First-principles data

Formula; Space group; Case; Method; Result; experiment
antiperovskite Ba3SnO; Pm-3m; at p = 6 GPa; DFT-r2SCAN; average volume per atom 29.1 Å3/atom; Ba3SnO (Pm-3m) at ambient pressure: volume 32.34 Å³/atom (diffraction)
Ba2SrCl6; P-62m; -; SevenNet-l3i5 (machine-learned potential); formation energy per atom -2.56 eV atom⁻¹; -